DFT-PBE run on CoHf, (110) film, about 9 Å thick, with Sn for the outermost Hf finished: work function Φ = 4.48 eV
DFT-PBEsol run on NiCu2Al (space group F-43m, no. 216), (110) surface, 10.1 Å slab finished: electronic density of states near the Fermi level (within about 0.2 eV) = 0.474 states/eV per atom
DFT-PBE run on TlI (space group I4/mmm, no. 139), V_I^0, biaxial ε∥ = +1% on (001), 32 atoms/cell finished: average outward displacement of the defect's nearest neighbors = 0.111 Å, largest host-atom relaxation distance = 0.121 Å
DFT-PBE run on Ti4CN (space group I-4m2, no. 119) finished: electronic density of states near the Fermi level (within about 0.2 eV) = 0.518 states/eV per atom
DFT-PBEsol run on layered α-LiAlO2, (11-20) surface, 5.6 Å slab finished: calculated minimum vertical band gap = 3.483 eV
DFT-PBEsol run on AuCuSnBi (space group Pmm2, no. 25) finished: electronic density of states near the Fermi level (within about 0.4 eV) = 0.408 states/eV per atom
DFT-PBEsol run on Ni3Si (space group P4/mmm), neutral Ni vacancy (site 1 of 2), under +2% of biaxial strain in the (001) plane, 32-atom cell, Si-rich finished: formation energy E_f = 1.12 eV
PET-OMAD-S (machine-learned potential) run on Li2TaNbO6 (space group R3, no. 146) finished: arithmetic mean of the Voigt and Reuss shear moduli = 34.73 GPa, polycrystalline Young's modulus (Hill) = 91.79 GPa, energy of mixing ΔE_mix (reference states: LiNbO3 and LiTaO3, both in space group R-3) = 1.604 meV/atom, νH = 0.322, polycrystalline longitudinal sound velocity = 4.790 km/s, polycrystalline transverse sound velocity = 2.456 km/s
DFT-PBE run on 2H-TaS2, sheet, 3L finished: work function Φ = 5.97 eV; vs lab value: TaS2 (P63/mmc): work function 5.6 eV
PBE+D3(BJ)+U run on Zn3CdS2Se2 (space group Fmm2) finished: calculated Eg = 1.44 eV
DFT-PBEsol run on CoB (space group Pnma), (100) surface, 10.2 Å film finished: work function Φ = 4.42 eV
DFT-HSE06 run on Hf2N2ClBr (space group R3m, no. 160) finished: calculated largest energy gap near the Fermi level = 3.024 eV, calculated ε(lowest unoccupied) − ε(highest occupied) = 3.024 eV
HSE06@PBE run on chalcopyrite AgInS2 (space group I-42d, no. 122), (110) surface, 8.2 Å slab finished: E_vac − E_CBM = 4.38 eV
DFT-PBE run on HfMoCO (space group P3m1, no. 156), Nb_Hf, 25% Nb-doped finished: electronic density of states near the Fermi level (within about 0.4 eV) = 0.454 states/eV per atom
optB88-vdW run on GeGaSbTe4 (space group R3m, no. 160) finished: calculated Eg = 0.00 eV
SevenNet-0+D3(BJ) (machine-learned potential) run on SiCO4 (space group C2221) finished: B0 = 53 GPa
DFT-HSE06 run on TiPI (space group P3m1), sheet, 2 layers (remark: doubtful: the step to a band edge, which was taken from another method's bands, may not hold here) finished: valence band maximum below the vacuum level = 4.01 eV
DFT-PBE run on ordered Ge0.2Si0.8 (space group C2/m, no. 12) finished: calculated largest energy gap near the Fermi level = 0.570 eV, calculated ε(lowest unoccupied) − ε(highest occupied) = 0.570 eV; vs lab value: Ge0.2Si0.8 (alloy, amorphous): optical gap 1.62 eV (film, hydrogenated (a-Si1-xGex:H), glow discharge)
DFT-PBEsol run on InGaAl2Sb4 (space group P3m1, no. 156) finished: cell length a = 4.404 Å, c-axis length = 14.50 Å
DFT-PBE run on SnO2, (100) film, t ≈ 11 Å, outermost O atoms replaced with Se finished: calculated Eg = 0.00 eV
PBE+rVV10L run on IrCuAl2 (space group Cmme, no. 67), Pb_Al (12-fold site), 1-in-16 replacement finished: electronic density of states near the Fermi level (within about 0.4 eV) = 0.150 states/eV per atom
DFT-HSE06 run on BaHCl (space group P4/nmm, no. 129), (100) surface, 8.8 Å slab finished: valence band maximum below the vacuum level = 5.73 eV
DFT-PBEsol run on TaSiC2 (space group P63mc, no. 186) finished: cell length a = 3.190 Å, c-axis length = 11.05 Å, mass per unit volume = 7.949 g/cc, mean nearest-neighbour (NN) spacing = 1.956 Å, shortest nearest-neighbor distance = 1.924 Å
DFT-r2SCAN run on CaAgAs (space group P63/mmc), (11-20) surface, 11.1 Å film finished: specific surface energy = 0.93 J/m²
DFT-r2SCAN run on zircon-type YVO4 finished: heat of formation = -3.31 eV per atom
EAM (force field) run on PdNi2 (space group P-3m1, no. 164) finished: B0 = 145 GPa
DFT-PBEsol run on RuNiSi4 (space group C2/m, no. 12), (100) surface, 18.6 Å slab finished: mean nearest-neighbour (NN) spacing = 2.320 Å, extent of the slab's atomic coordinates along the surface normal = 16.95 Å, shortest nearest-neighbor distance = 2.270 Å
DFT-PBE run on YCuAs2 (space group P4/nmm, no. 129) finished: electronic density of states near the Fermi level (within about 0.2 eV) = 0.239 states/eV per atom
DFT-PBEsol run on ZnO, (11-20) surface, 9.9 Å slab finished: valence band maximum below the vacuum level = 6.16 eV; vs lab value: ZnO (P63mc): ionisation energy 7.82 eV (photoemission threshold)
DFT (LDA) run on Ga3Al5P4Sb4 (space group R3m), neutral Ga vacancy (site 2 of 3), 48-atom cell finished: calculated ε(lowest unoccupied) − ε(highest occupied) = 0.000 eV
DFT-PBE run on ordered CoGe0.5Si0.5 (space group P21, no. 4), (001) surface, 17.9 Å slab finished: calculated Eg = 0.00 eV
DFT-PBE run on NiSi2 (space group Fm-3m), (111) surface, 9.4 Å film finished: mean nearest-neighbour (NN) spacing = 2.332 Å, extent of the slab's atomic coordinates along the surface normal = 7.609 Å, shortest nearest-neighbor distance = 2.321 Å